Simulation summary

Compound, Space group, Functional, Remark, Formation energy [eV per atom], experiment
Ni-Cu-Al compound Ni3Cu3Al2, R-3m, DFT-r2SCAN, doubtful: it includes the strain energy of another functional's geometry, -0.27, -
K3VF8, Cmcm, PBE+U, -, -2.93, -
HfTeSe, P3m1, optB88-vdW, -, -1.17, -
Nd2Cr17B3, R-3m, DFT-PBE, -, 0.16, -
scandium gallium aluminum nitride (ScGaAl2N4), P2/m, DFT-PBEsol, -, -1.21, -
TaWSSe3, P3m1, PBE+D3(BJ), -, -0.77, -
calcium zinc oxide (Ca2ZnO3), P-6m2, SevenNet-0 (machine-learned potential), -, -2.35, -
CsCl-type ZrRu, -, DFT (LDA), -, -0.66, formation enthalpy = -137 kJ/mol (calorimetry)